First-principles data

B3PW91 run on rhombohedral double perovskite Ba2BiO6Ta, Pb dopant on a Bi site, 1 in 4 (remark: doubtful: a missing or small moment may come from starting with too little spin, or none) finished: computed width of the largest electronic gap close to EF = 1.942 eV, computed HOMO-LUMO gap = 0.000 eV, total spin moment per cell = 0.000 μ_B, highest spin moment of any atom = 0.000 μ_B; vs experimental value: Ba2BiO6Ta (R-3): band gap = 3.2 eV (film, 40 nm, optical absorption)
DFT (r2SCAN) run on Ga3In5N8 (space group Pm), Zn dopant on an In site (site 3 of 5), 1 in 10 finished: computed width of the largest electronic gap close to EF = 0.555 eV, computed HOMO-LUMO gap = 0.000 eV
DFT (r2SCAN) run on arsenopyrite-type IrN2, Nb dopant on an Ir site, 12.5% Nb finished: computed width of the largest electronic gap close to EF = 0.234 eV, computed HOMO-LUMO gap = 0.234 eV
DD-r²SCANH run on As3GaIn5P3 (space group Pm) finished: computed width of the largest electronic gap close to EF = 0.855 eV, computed HOMO-LUMO gap = 0.855 eV
hybrid DFT (HSE06) run on MgRa2Sb2 (space group Ibam), Sn dopant on a Sb site, 1 in 12 finished: computed width of the largest electronic gap close to EF = 0.517 eV, computed HOMO-LUMO gap = 0.517 eV, total spin moment per cell = 1 μ_B, highest spin moment of any atom = 0.281 μ_B
DFT (r2SCAN) run on Ge7Si3 (space group Cm), neutral Si-on-Ge antisite (site 4 of 7), 30-atom cell finished: computed width of the largest electronic gap close to EF = 0.680 eV, computed HOMO-LUMO gap = 0.680 eV
hybrid DFT (HSE06) run on Ca2O5Te (space group C2/c), neutral Te-on-Ca antisite, 32-atom cell finished: computed width of the largest electronic gap close to EF = 2.349 eV, computed HOMO-LUMO gap = 2.349 eV
DFT (PBEsol) run on Mg3Cd3Zn2O8 (space group Amm2), neutral Zn-on-Cd antisite (site 1 of 2), 32-atom cell finished: computed width of the largest electronic gap close to EF = 0.382 eV, computed HOMO-LUMO gap = 0.382 eV
DFT (PBEsol) run on Ge8SSe2Te5 (space group Pm), neutral S-on-Se antisite (6-fold site), 32-atom cell finished: computed width of the largest electronic gap close to EF = 0.332 eV, computed HOMO-LUMO gap = 0.332 eV
RS-DDH run on Al2AsSb (space group P3m1) finished: computed width of the largest electronic gap close to EF = 1.129 eV, computed HOMO-LUMO gap = 1.129 eV
GW (G0W0@r²SCAN) run on Co2TiO4 (space group Imma), neutral O vacancy (next to 3 Co and 1 Ti), 28-atom cell (remark: not the ground state) finished: computed width of the largest electronic gap close to EF = 0.536 eV, computed HOMO-LUMO gap = 0.536 eV
N12 run on F7GaNa2Ni (space group Imma) (remark: not the ground state) finished: computed width of the largest electronic gap close to EF = 1.382 eV, computed HOMO-LUMO gap = 1.382 eV
r²SCAN+rVV10 run on Cd4SeTe3 (space group Pc), As dopant on a Te site (site 2 of 3), 1 in 12 finished: computed width of the largest electronic gap close to EF = 0.857 eV, computed HOMO-LUMO gap = 0.000 eV
hybrid DFT (HSE06) run on AgAsS (space group Pnma), neutral As-on-S antisite, 48-atom cell finished: computed width of the largest electronic gap close to EF = 0.356 eV, computed HOMO-LUMO gap = 0.000 eV
hybrid DFT (HSE06) run on FeGe2NaO6 pyroxene (remark: not the ground state) finished: computed width of the largest electronic gap close to EF = 3.923 eV, computed HOMO-LUMO gap = 3.923 eV, highest spin moment of any atom = 4.162 μ_B; vs experimental value: ordered moment = 3.857 μB (for Fe, 1.5 K, neutron powder diffraction)
hybrid DFT (HSE06) run on Hg4MgSeTe4 (space group Imm2) finished: computed width of the largest electronic gap close to EF = 0.299 eV, computed HOMO-LUMO gap = 0.299 eV